Nb4VW3Al4 [P2/m] by r2SCAN → electronic density of states near the Fermi level (within about 0.4 eV) 0.654 states/eV per atom, frequency of the highest optical mode at Γ in the computed cell 520.3 cm-1, excess enthalpy over a mechanical mixture of Imma NbVAl and Imma NbWAl -8.676 meV per atom
rhombohedral InGa3P3Bi [R3m] by HSE06 (remark: doubtful: it includes the strain energy of another functional's geometry) → ΔE_f -0.21 eV per atom
rhombohedral NaAsS2 [R-3m], same cell size and shape as NaAsSe2 by r2SCANh → calculated VBM–CBM gap 1.53 eV [measured: unstrained NaAsS2 (P21/c): band gap 2.23 eV]
trigonal Zr2PtS6 (zirconium platinum sulfide) [P-3m1], uniaxial strain ∥ [1-100]: +2% by r2SCAN+D3(BJ) → strain energy per atom 3.887 meV per atom, longitudinal stress in uniaxial tension (+) or compression (−) 2.934 GPa
KBa2ReO6 [Fm-3m] by vdW-DF-cx → softest optical mode frequency at q = 0 (negative if unstable) -152.0 cm-1
tetragonal MgSnP2 (magnesium tin phosphide) [I-42d] by PBEsol → modulus of rigidity (Hill average) 25.90 GPa, Hill-averaged Young's modulus 68.03 GPa, C11 83.43 GPa, C12 48.60 GPa, C13 50.64 GPa
ZnIn2TiO6 [R3], -1.5% uniaxial strain along [0001] by r2SCAN → average volume per atom 11.5 Å^3/atom
NiAs-type magnesium telluride, (11-20) biaxial strain, ε = -1.5% by AM05 → average volume per atom 25.5 Å^3/atom [measured: unstrained MgTe (P63mc): volume 33.00 Å³/atom (diffraction)]
beta-Ge3N4 [P63/m], at 5 GPa by optB88-vdW → calculated direct band gap 2.151 eV
trigonal CaScCu2Al2 intermetallic [P-3m1] by PBEsol → electronic density of states near the Fermi level (within about 0.2 eV) 0.485 states/eV per atom, modulus of rigidity (Hill average) 43.96 GPa, Hill-averaged Young's modulus 108.2 GPa, C11 166.4 GPa, C12 53.51 GPa, C13 24.52 GPa
tetragonal KRbS (potassium rubidium sulfide) [P4_2/mmc] by PBEsol → average volume per atom 35.2 Å^3/atom
BaSrGa2Al2 [P4mm] by SevenNet-0 (machine-learned potential) (remark: without LO-TO splitting) → maximum zone-center phonon frequency (no LO-TO splitting) 199 cm-1